First-principles data

Within PBEsol, AlB2-type TaB2 (P6/mmm) (-2% biaxial strain in the (11-20) plane) is found to have a volume per atom of 8.8 Å3/atom. In the lab, unstrained TaB2 (P6/mmm) shows a volume of 8.81 Å³/atom (diffraction).